When dry ice (carbon dioxide) is calculated with r2SCAN+D3(BJ), the elastic constant C44 is 7.07 GPa and the Poisson's ratio (Hill average) is 0.284. In the lab, it shows a Poisson's ratio of 0.26 (80 K).